DFT results

## InAl5P6 (space group C222, orthorhombic), -2.25% biaxial strain in the (001) plane
r2SCAN meta-GGA results
a-axis lattice constant: 5.412 Å
b-axis lattice constant: 16.25 Å
unit cell dimension c: 5.662 Å
crystallographic density Dx: 2.906 g cm⁻³
average nearest-neighbor distance: 2.365 Å
smallest first-neighbour distance of phosphorus: 2.347 Å

## WNb3S7Te (space group Pm, monoclinic), -1.2% biaxial strain in the (001) plane
r²SCAN+rVV10 results
a-axis lattice constant: 5.719 Å
b-axis lattice constant: 3.305 Å
unit cell dimension c: 12.64 Å
crystallographic density Dx: 5.662 g cm⁻³
average nearest-neighbor distance: 2.461 Å
smallest first-neighbour distance of tungsten: 2.392 Å

## cinnabar-type mercury selenide (space group P3_221, trigonal)
r²SCAN+D3(BJ) results
a-axis lattice constant: 4.320 Å
unit cell dimension c: 9.813 Å
crystallographic density Dx: 8.783 g cm⁻³
experimental value: HgSe (tiemannite, F-43m): density = 8.266 g/cm³

## In6TeSe2S3 (space group P3m1, trigonal)
HSE06+D3 results
a-axis lattice constant: 3.999 Å
unit cell dimension c: 25.58 Å
crystallographic density Dx: 5.018 g cm⁻³
average nearest-neighbor distance: 2.614 Å
smallest first-neighbour distance of indium: 2.547 Å
longest center-to-vertex distance in the In coordination polyhedron: 2.799 Å

## Sn3SSeTe (space group Imm2, orthorhombic)
r2SCAN meta-GGA results
a-axis lattice constant: 4.247 Å
b-axis lattice constant: 6.126 Å
unit cell dimension c: 13.25 Å
crystallographic density Dx: 5.730 g cm⁻³
average nearest-neighbor distance: 2.863 Å

## CaAu5Si2 (space group Immm, orthorhombic)
r2SCAN meta-GGA results
a-axis lattice constant: 4.260 Å
b-axis lattice constant: 7.138 Å
unit cell dimension c: 10.02 Å
crystallographic density Dx: 11.79 g cm⁻³
average nearest-neighbor distance: 2.508 Å
smallest first-neighbour distance of calcium: 3.318 Å

## CrNi5C2N2 (space group Cm, monoclinic)
r2SCAN meta-GGA results
a-axis lattice constant: 9.559 Å
b-axis lattice constant: 2.711 Å
unit cell dimension c: 6.739 Å
crystallographic density Dx: 7.585 g cm⁻³
average nearest-neighbor distance: 1.934 Å
lattice angle β of the conventional cell: 94.80 deg

## ilmenite-type zinc metatitanate, +2% biaxial strain in the (0001) plane
HSE06 hybrid DFT results
a-axis lattice constant: 5.175 Å
unit cell dimension c: 13.72 Å
crystallographic density Dx: 5.049 g cm⁻³
average nearest-neighbor distance: 1.918 Å
smallest first-neighbour distance of oxygen: 1.884 Å
longest center-to-vertex distance in the O coordination polyhedron: 2.276 Å
experimental value: unstrained ZnTiO3 (R-3): density = 5.12 g/cm³ (298 K); unstrained ZnTiO3 (ilmenite, R-3): a = 5.079, c = 13.927 Å

## YRh3Si2 (space group P6/mmm)
r2SCAN meta-GGA results
a-axis lattice constant: 5.507 Å
unit cell dimension c: 3.625 Å
crystallographic density Dx: 7.915 g cm⁻³
average nearest-neighbor distance: 2.539 Å

## HfSn4Se10 (space group P-3m1), -1.5% biaxial strain in the (0001) plane
r²SCAN+D3(BJ) results
a-axis lattice constant: 3.751 Å
unit cell dimension c: 31.48 Å
crystallographic density Dx: 6.247 g cm⁻³
average nearest-neighbor distance: 2.686 Å
smallest first-neighbour distance of tin: 2.692 Å
longest center-to-vertex distance in the Sn coordination polyhedron: 2.692 Å

## SrCu6F8 (space group R-3), +2.25% biaxial strain in the (0001) plane
r2SCAN meta-GGA results
a-axis lattice constant: 8.735 Å
unit cell dimension c: 8.597 Å
crystallographic density Dx: 5.444 g cm⁻³
average nearest-neighbor distance: 2.000 Å
smallest first-neighbour distance of copper: 1.954 Å
longest center-to-vertex distance in the Cu coordination polyhedron: 2.165 Å

## Mo4ReS6Te4 (space group R3m, rhombohedral)
r²SCAN+D3(BJ) results
a-axis lattice constant: 3.300 Å
unit cell dimension c: 97.81 Å
crystallographic density Dx: 6.874 g cm⁻³
average nearest-neighbor distance: 2.490 Å
smallest first-neighbour distance of molybdenum: 2.411 Å
longest center-to-vertex distance in the Mo coordination polyhedron: 2.703 Å

## Mg2ZnGeO4 (space group C2/m, monoclinic)
r2SCAN meta-GGA results
a-axis lattice constant: 10.32 Å
b-axis lattice constant: 3.058 Å
unit cell dimension c: 5.364 Å
crystallographic density Dx: 4.992 g cm⁻³
average nearest-neighbor distance: 2.116 Å
lattice angle β of the conventional cell: 99.86 deg

## Si3Ge7 (space group I-4m2)
HSE06 hybrid DFT results
a-axis lattice constant: 3.960 Å
unit cell dimension c: 27.94 Å
crystallographic density Dx: 4.493 g cm⁻³
average nearest-neighbor distance: 2.417 Å
smallest first-neighbour distance of silicon: 2.379 Å
longest center-to-vertex distance in the Si coordination polyhedron: 2.409 Å

## BaYAgSe3 (space group Cmcm, orthorhombic)
r2SCAN meta-GGA results
a-axis lattice constant: 4.274 Å
b-axis lattice constant: 14.22 Å
unit cell dimension c: 10.75 Å
crystallographic density Dx: 5.808 g cm⁻³
average nearest-neighbor distance: 2.772 Å
smallest first-neighbour distance of silver: 2.612 Å
experimental value: a = 4.239 Å (single crystal, 115 K, single-crystal X-ray diffraction, on the paper's own axes)

## Sn3Te4 (space group C2/m, monoclinic), at 4.5 GPa
DFT (PBEsol) results
a-axis lattice constant: 15.87 Å
b-axis lattice constant: 4.003 Å
unit cell dimension c: 7.042 Å
crystallographic density Dx: 7.119 g cm⁻³
average nearest-neighbor distance: 2.970 Å

## carbon (C) (space group C2/m, monoclinic), -0.5% uniaxial strain along [100]
r2SCAN meta-GGA results
a-axis lattice constant: 7.009 Å
b-axis lattice constant: 2.515 Å
unit cell dimension c: 4.284 Å
crystallographic density Dx: 3.287 g cm⁻³
average nearest-neighbor distance: 1.515 Å
smallest first-neighbour distance of carbon: 1.513 Å
experimental value: unstrained C (phase not stated): density = 3.51 g/cm³

## TaNb2Cr2N5 (space group Imm2, orthorhombic)
DFT (PBEsol) results
a-axis lattice constant: 3.033 Å
b-axis lattice constant: 4.247 Å
unit cell dimension c: 15.18 Å
crystallographic density Dx: 9.185 g cm⁻³
average nearest-neighbor distance: 2.108 Å

## V8CrMo (space group C2/m, monoclinic)
r2SCAN meta-GGA results
a-axis lattice constant: 12.19 Å
b-axis lattice constant: 4.196 Å
unit cell dimension c: 5.233 Å
crystallographic density Dx: 6.961 g cm⁻³
average nearest-neighbor distance: 2.538 Å
lattice angle β of the conventional cell: 98.09 deg

## ordered GeSe0.25Te0.75 (space group Cm, monoclinic)
HSE06 hybrid DFT results
a-axis lattice constant: 7.597 Å
b-axis lattice constant: 4.121 Å
unit cell dimension c: 13.84 Å
crystallographic density Dx: 5.919 g cm⁻³
average nearest-neighbor distance: 2.739 Å
lattice angle β of the conventional cell: 103.0 deg

## SrCa3Cu4 (space group P3m1), -2% uniaxial strain along [1-100]
r2SCAN meta-GGA results
a-axis lattice constant: 4.135 Å
unit cell dimension c: 14.59 Å
crystallographic density Dx: 3.504 g cm⁻³
average nearest-neighbor distance: 2.710 Å
smallest first-neighbour distance of strontium: 3.147 Å
longest center-to-vertex distance in the Sr coordination polyhedron: 3.201 Å

## HfZrMn4 (space group F-43m), spins parallel
DFT (PBEsol) results
a-axis lattice constant: 6.902 Å
crystallographic density Dx: 9.888 g cm⁻³
average nearest-neighbor distance: 2.579 Å

## CdSe (space group P42/mnm)
HSE06 hybrid DFT results
a-axis lattice constant: 7.478 Å
unit cell dimension c: 4.368 Å
crystallographic density Dx: 5.205 g cm⁻³
average nearest-neighbor distance: 2.635 Å
smallest first-neighbour distance of cadmium: 2.635 Å
longest center-to-vertex distance in the Cd coordination polyhedron: 2.696 Å
experimental value: CdSe (P63mc): density = 5.74 g/cm³ (300 K)

## PtRhNiAl3 (space group P4mm, tetragonal)
r2SCAN meta-GGA results
a-axis lattice constant: 2.938 Å
unit cell dimension c: 9.128 Å
crystallographic density Dx: 9.220 g cm⁻³
average nearest-neighbor distance: 2.544 Å
smallest first-neighbour distance of platinum: 2.641 Å
longest center-to-vertex distance in the Pt coordination polyhedron: 3.131 Å

## BaCaAl4O8 (space group Pm, monoclinic)
HSE06 hybrid DFT results
a-axis lattice constant: 5.633 Å
b-axis lattice constant: 3.829 Å
unit cell dimension c: 7.452 Å
crystallographic density Dx: 4.353 g cm⁻³
average nearest-neighbor distance: 1.966 Å
lattice angle β of the conventional cell: 101.2 deg

## ZrTi2VC4 (space group C2/m, monoclinic), -1.2% biaxial strain in the (001) plane
r2SCAN meta-GGA results
a-axis lattice constant: 10.16 Å
b-axis lattice constant: 3.071 Å
unit cell dimension c: 5.419 Å
crystallographic density Dx: 5.702 g cm⁻³
average nearest-neighbor distance: 2.140 Å
smallest first-neighbour distance of carbon: 2.120 Å

## VPd4Au3 (space group Fmmm, orthorhombic), -1% biaxial strain in the (001) plane
r2SCAN meta-GGA results
a-axis lattice constant: 5.630 Å
b-axis lattice constant: 5.636 Å
unit cell dimension c: 15.83 Å
crystallographic density Dx: 14.11 g cm⁻³
average nearest-neighbor distance: 2.761 Å
smallest first-neighbour distance of vanadium: 2.743 Å

## B7N3P3As (space group Imm2, orthorhombic), at 4 GPa
HSE06 hybrid DFT results
a-axis lattice constant: 2.940 Å
b-axis lattice constant: 2.948 Å
unit cell dimension c: 29.14 Å
crystallographic density Dx: 3.755 g cm⁻³
average nearest-neighbor distance: 1.772 Å
smallest first-neighbour distance of phosphorus: 1.864 Å

## Ag2CdSiS4 (space group I-42m, tetragonal)
DFT (PBEsol) results
a-axis lattice constant: 5.523 Å
unit cell dimension c: 11.32 Å
crystallographic density Dx: 4.661 g cm⁻³
average nearest-neighbor distance: 2.283 Å

## Cu2CdSiS3Te (space group Cm)
HSE06 hybrid DFT results
a-axis lattice constant: 8.047 Å
b-axis lattice constant: 7.946 Å
unit cell dimension c: 6.615 Å
crystallographic density Dx: 4.752 g cm⁻³
average nearest-neighbor distance: 2.290 Å
lattice angle β of the conventional cell: 125.7 deg

## ordered Cd0.8Hg0.2O (space group C2/m, monoclinic), +1.2% biaxial strain in the (001) plane
r2SCAN meta-GGA results
a-axis lattice constant: 11.30 Å
b-axis lattice constant: 3.402 Å
unit cell dimension c: 8.202 Å
crystallographic density Dx: 8.924 g cm⁻³
average nearest-neighbor distance: 2.344 Å
smallest first-neighbour distance of mercury: 2.377 Å

## C4H5BrN2O (space group P-1)
HSE06+D3 results
a-axis lattice constant: 6.142 Å
b-axis lattice constant: 7.017 Å
unit cell dimension c: 7.618 Å
crystallographic density Dx: 2.003 g cm⁻³
average nearest-neighbor distance: 1.224 Å
smallest first-neighbour distance of carbon: 1.087 Å